First-principles data

Formula & Space group & Case & Theory & Remark & Result & experimental value \\
\hline
IrRu & P3̄m1 & - & LDA & - & average volume per atom 13.5 A^3/atom & - \\
ZrNi₂Ge & P6₃/mmc & +2.4% (0001) biaxial strain & r2SCAN & - & density of states N(E) averaged over approximately EF ± 0.2 eV 0.635 states/eV per atom; strain energy 17.45 meV atom⁻¹; direction-averaged in-plane stress σip (positive for tension) 8.033 GPa & - \\
EuPtAl₂ & R3m & - & HSE12s & - & spin polarization near the Fermi level 34.25 %; maximum site-projected spin moment 7.080 μ_B; relative energy E_rel (reference: Cmcm structure) 65.77 meV atom⁻¹ & - \\
BaCa₃Mg₄Bi₄H₄ & I4mm & - & r2SCAN & - & conduction-band effective mass 0.34 mₑ & - \\
TaMnPd₆ & P4/mmm & - & rVV10 & - & net magnetization 0.56 Bohr magnetons per atom & - \\
Ba₄SnGe₃O₁₂ & P1 & - & r2SCAN & - & conduction-band effective mass 0.54 mₑ & - \\
HfNi₂Si₂ & I4/mmm & [110] axis strained uniaxially by -1% & r2SCAN & - & a-axis length 3.706 Å; unit-cell edge length c 9.653 Å; volumetric mass density 8.821 g/cm3; nearest-neighbor distance averaged over all atoms 2.364 Å; shortest Si nearest-neighbour distance 2.244 Å; d_max from Si to its first coordination shell 2.295 Å & - \\
Ag₅Cu₃ & I4mm & -3% strain along [100], no Poisson relaxation & EAM (force field) & - & strain energy 7.664 meV atom⁻¹; stress along the uniaxial loading direction (positive for tension) -5.648 GPa & - \\
Cd₂Mg₄Se₃S₃ & P1 & - & PBEsol & - & average volume per atom 24.9 A^3/atom & - \\
SnPdTe3Se & P3m1 & - & PET-OMAD-S (machine-learned potential) & - & ΔHf -0.23 eV per atom & - \\
Ag₇Sn & Fmmm & - & r2SCAN & - & Debye temperature (elastic) 209.2 K & - \\
Na2SnBrI3 & I4mm & at 3 GPa & GW (G0W0@r2SCAN) & - & calculated direct gap Eg,dir 1.072 eV & - \\
C8H28F10N4O2Ti2 & P21/c & - & LDA & not the ground state; doubtful & average volume per atom 7.9 A^3/atom & volume 8.26 Å³/atom (293 K, diffraction) \\
Rb₂LaReN₄ & I4̄ & - & r2SCAN & - & ΔHf -0.75 eV per atom & - \\
rhombohedral BiFeO3 & R3c & +2.25% shear strain between [1-100] and [0001] & r2SCAN & - & calculated direct gap Eg,dir 1.894 eV & - \\
NiPt₃O₈ & P3̄m1 & +0.75% (0001) biaxial strain & r2SCAN & - & hole eff. mass (directional harmonic avg.) 2.402 mₑ & - \\